Computed values

At the HSE06 level, ordered Ga₀.₇₅Al₀.₂₅N (Pm) shows a calculated widest gap in the density of states around E_F of 3.505 eV and a calculated energy gap between occupied and unoccupied states of 3.505 eV. Measurements on Ga0.75Al0.25N (alloy, P63mc) find a band gap of 3.95 eV (film, 106 nm, 300 K, spectroscopic ellipsometry). At the PBE+D3(BJ) level, neutral V(Te) in ordered In₀.₅Ga₀.₅Se₀.₇₅Te₀.₂₅ (P3m1) (under -3% of biaxial strain in the (0001) plane (on the ordered crystal's own axes), 32-atom cell) shows a calculated widest gap in the density of states around E_F of 0.507 eV and a calculated energy gap between occupied and unoccupied states of 0.507 eV.